DFT results

zirconium(IV) silicate in #141, Pd_Zr center, sublattice concentration 1/6 by PBEsol → a 6.613 angstrom, c-axis lattice parameter 6.007 angstrom, average distance from the dopant site to its 8 nearest neighbors 2.229 angstrom, relative change in volume per atom 0.185 %
monoclinic indium orthovanadate in #12 by r2SCAN → a 10.31 angstrom, cell length b 9.429 angstrom, c-axis lattice parameter 7.058 angstrom, lattice parameter β (conventional cell) 104.8 °; vs measured: a = 10.271, b = 9.403, c = 7.038 Å (powder X-ray diffraction, on the paper's own axes)
HfTaB4 (hafnium tantalum boride) in #191, vanadium-on-Hf substitution, sublattice concentration 1/4 by r2SCAN → a 3.088 angstrom, average distance from the dopant site to its 12 nearest neighbors 2.452 angstrom
Hf4Co7Ge6 (hafnium cobalt germanide) in #229, Cd_Ge center, sublattice concentration 1/12 by r2SCAN → a 7.808 angstrom, average distance from the dopant site to its 5 nearest neighbors 2.612 angstrom, relative change in volume per atom 1.130 %
K2Sb2SeTe3 in #1 by PBEsol → a 6.531 angstrom, cell length b 6.848 angstrom, c-axis lattice parameter 7.570 angstrom
Pd3AuSb8 in R-3 by r2SCAN → a 9.285 angstrom, c-axis lattice parameter 11.40 angstrom, ρ 8.722 g/cm3, ⟨d_NN⟩ 2.706 angstrom, separation of the closest pair of atoms 2.693 angstrom
Zr3S5Se in P1, Br substituting for Se, 1 in 4 by r2SCAN+D3(BJ) → a 3.682 angstrom, cell length b 5.946 angstrom, c-axis lattice parameter 9.734 angstrom, average distance from the dopant site to its 3 nearest neighbors 2.836 angstrom, relative change in volume per atom -0.077 %
CaFeIrP2 in I-4m2 by r2SCAN → a 3.917 angstrom, c-axis lattice parameter 9.828 angstrom
In2GaP2Sb in #119 by r2SCAN → a 4.212 angstrom, c-axis lattice parameter 17.99 angstrom, ρ 5.026 g/cm3, ⟨d_NN⟩ 2.539 angstrom, separation of the closest pair of atoms 2.445 angstrom
intermetallic TiMnPtAl in #216 by r2SCAN → a 6.014 angstrom
CaNb2Ru3 in P4/mmm by r2SCAN → a 3.185 angstrom, c-axis lattice parameter 10.18 angstrom
HgZn5Se3Te3 in P3m1 by r2SCAN → a 4.218 angstrom, c-axis lattice parameter 20.80 angstrom